According to hybrid DFT (HSE06), trigonal Ta$_{4}$Cr$_{2}$C$_{3}$ (No. 156) has a bulk modulus K of 271 GPa.
At the DFT (r2SCAN) level, orthorhombic RuCo$_{3}$Si$_{8}$ (No. 65) (under 8 GPa) shows a DOS within ~0.4 eV of E$_{F}$ of 0.363 states/eV per atom.
At the DFT (PBEsol) level, hexagonal Ti$_{6}$Al$_{3}$C$_{2}$N (No. 182) shows a volume per atom of 13.4 Å3/atom.
According to PET-OMat-S (machine-learned potential), orthorhombic HfNb$_{2}$P (No. 63) (biaxially strained by +4.5% in the (001) plane, cell otherwise fixed) has a strain energy of 71.36 meV per atom and an avg. in-plane stress (+ = tension) of 13.07 GPa.
According to DFT (r2SCAN), monoclinic Pb$_{2}$CdSnSe$_{2}$S$_{2}$ (No. 6) ((100) in-plane biaxial strain of -0.8%) has a lattice parameter a of 7.337 Å, a length of lattice vector b of 4.151 Å, a c-axis length of 20.20 Å, a ρ of 7.024 g/cc, a mean NN distance of 2.869 Å and a d$_{min}$(Pb–first shell) of 2.908 Å.
According to DFT (r2SCAN), Nb$_{2}$AlC MAX phase (No. 194) (uniaxial strain ε = +1.2% along [11-20]) has a DOS within ~0.2 eV of E$_{F}$ of 0.374 states/eV per atom, a strain energy of 1.782 meV per atom and a σ$_{uniaxial}$ (tensile > 0) of 3.135 GPa.
According to DFT (r2SCAN), orthorhombic Co$_{2}$PtPd (No. 47) has a volume per atom of 13.2 Å3/atom.
At the HSE06+D3 level, monoclinic C$_{3}$H$_{9}$ClSi (No. 11) ((100) in-plane biaxial strain of +2%) shows a calculated smallest direct gap of 7.194 eV, a strain energy of 0.121 meV per atom and an avg. in-plane stress (+ = tension) of 0.295 GPa.
According to DFT (r2SCAN), cubic NiRhPdGa (No. 216) has a bulk modulus K of 201 GPa.
According to PET-MAD-S 1.6 (machine-learned potential), rhombohedral Mg$_{4}$SSe$_{2}$Te (No. 160) has a formation energy from the elements of -1.39 eV/atom.
At the SevenNet-0 (machine-learned potential) level, CoPt7 (Fm-3m) (-1% biaxial strain in the (001) plane) shows a volume per atom of 15.2 Å3/atom.
According to hybrid DFT (HSE06), tetragonal Cu$_{2}$BiScSe$_{4}$ (No. 121) has a ρ of 5.490 g/cc, a mean NN distance of 2.532 Å, a lattice parameter a of 6.020 Å, a c-axis length of 11.63 Å and a mean distance d$_{avg}$ of the 4 nearest atoms from the Sc site of 2.574 Å.
According to hybrid DFT (HSE06), rhombohedral NiAgSn$_{6}$ (No. 148) has a calculated band gap of 0.00 eV.
In the lab, C4H3BrN2 (P21/c) shows a volume of 12.61 Å³/atom (193 K, diffraction). At the rVV10 level, monoclinic C$_{4}$H$_{3}$BrN$_{2}$ (No. 14) shows a volume per atom of 12.1 Å3/atom.
According to vdW-DF-cx, triclinic C$_{4}$H$_{5}$N$_{3}$O$_{2}$ (No. 1) has a calculated band gap of 2.26 eV.
At the PET-OMat-S (machine-learned potential) level, rhombohedral Sc$_{4}$RhCo$_{2}$Cd (No. 166) shows a formation energy from the elements of -0.43 eV/atom.
At the WC level, trigonal Fe$_{3}$Al$_{2}$Si (No. 164) shows a total magnetic moment per atom of 0.00 μB per atom.
At the WC level, cubic NaLaRuH$_{6}$ (No. 216) shows a lowest zone-centre optic mode frequency (negative when imaginary) of 158.4 cm-1.
According to hybrid DFT (HSE06), tetragonal MgGa$_{6}$Al (No. 123) (under 7.5 GPa) (remark: doubtful: the k-mesh, or the interpolation on it, may be too coarse) has a DOS within ~0.2 eV of E$_{F}$ of 0.292 states/eV per atom.
At the DFT (PBEsol) level, Zn3Al3Si2TaO14 (P321) (remark: without LO-TO splitting) shows a highest optical phonon frequency at Γ of 977 cm-1.
According to DFT (PBEsol), Co6AlGa (P4/mmm) (+0.75% biaxial strain in the (110) plane) has a DOS within ~0.2 eV of E$_{F}$ of 1.461 states/eV per atom, a spin polarization near E$_{F}$ of -72.83 %, a maximum atom-resolved spin moment of 1.557 μB, a strain energy of 0.980 meV per atom and an avg. in-plane stress (+ = tension) of 2.072 GPa.
Experimentally, unstrained ZnGeAs2 (I-42d) has a band gap of 1.15 eV. At the hybrid DFT (HSE06) level, chalcopyrite ZnGeAs$_{2}$ (No. 122) (uniaxial strain ε = +1.6% along [100]) shows a calculated smallest direct gap of 0.950 eV, a strain energy of 1.390 meV per atom and a σ$_{uniaxial}$ (tensile > 0) of 1.301 GPa.
According to B1WC, triclinic C$_{8}$H$_{12}$S$_{4}$ (No. 2) has a calculated band gap of 2.79 eV.
According to DFT (PBEsol), tetragonal NbPt$_{5}$Zn$_{2}$ (No. 139) (biaxially strained by -3% in the (001) plane, cell otherwise fixed) has a DOS within ~0.2 eV of E$_{F}$ of 0.384 states/eV per atom, a strain energy of 48.30 meV per atom and an avg. in-plane stress (+ = tension) of -18.89 GPa.